Calculations on TiFeSr₃O₇ [I4mm, #107] with r²SCAN+U yield an absorption cross section per unit volume of a small sphere in water from 400 to 700 nm of 6.4 μm²/μm³ and an absorption cross section per unit volume of a small sphere in water from 700 to 1350 nm of 5.0 μm²/μm³.
Calculations on Sn₄Ag₂Y₃ [C2/m, #12] with r2SCAN yield a C44 of 29.8 GPa, a C55 of 24.8 GPa, a C66 of 55.1 GPa, a C15 of -3.2 GPa, a C25 of 9.2 GPa and a C35 of -15.7 GPa.
With r2SCAN, we obtain for Co₃Sc₂Ge₅ [C2/c, #15] a formation energy from the elements of -0.43 eV atom⁻¹.
With HSE06, we obtain for SnZrSe₃ [C2/m, #12] a computed Eg^dir of 1.18 eV, a computed band gap in the presence of spin-orbit coupling of 1.09 eV and a computed spin-orbit-corrected direct band-gap energy of 1.15 eV. In experiments on SnZrSe3 (orthorhombic needle-like phase, Pnma), the band gap is 1.0 eV (single crystal, 300 K, spectroscopic ellipsometry).